CuC6H10O4N2·2H2O (P21): calculated and measured properties

Volume. Calculations give 8.14 Å³/atom with r2SCAN+rVV10. Measurements give 8.85 Å³/atom (296 K, diffraction).